Calculated properties

We ran r²SCAN+SOC on an orthorhombic TiWAl₄(010) slab (Amm2) (5.8 Å slab) and found that its workfunction is 4.33 eV. When orthorhombic GeSiO₄ (C222₁) is calculated with PBE0@PBE, the calculated E_gap is 7.18 eV. We ran PBEsol on WGeSn (C2/m) and found that its formation enthalpy is 0.19 eV per atom. When a sheet of r-BN (R3m) (1 layer) is calculated with rev-vdW-DF2, the calculated E_gap is 4.38 eV. In the lab, BN (R3m) shows an optical gap of 6.15 eV (film, 1 layer, 4 K, deep-UV reflectance contrast). We ran PBE on TaTiAl8 (P2/m) and found that its N(E) within ~0.2 eV of E_F is 0.529 states/eV per atom. When a tetragonal magnesium wolframate(110) slab (I4₁/amd) (7.1 Å slab) is calculated with SCAN, the conduction band minimum below the vacuum level is 3.35 eV. When tetragonal silicon(IV) sulfide (I4̄2d) is calculated with PBE, the formation enthalpy is -0.64 eV per atom. In the lab, SiS2 (Ibam) shows a formation enthalpy of -250.6 kJ/mol (298 K). When a (0001)-oriented slab of W₂Mo₅ (~13 Å thick ({111} of the parent cubic lattice), outermost Mo replaced by Re) is calculated with PBEsol, the average nearest-neighbor distance ⟨d_NN⟩ is 2.603 angstrom, the thickness t measured between outermost atomic centres is 11.15 angstrom and the substituent–host NN distance in the slab is 2.425 angstrom.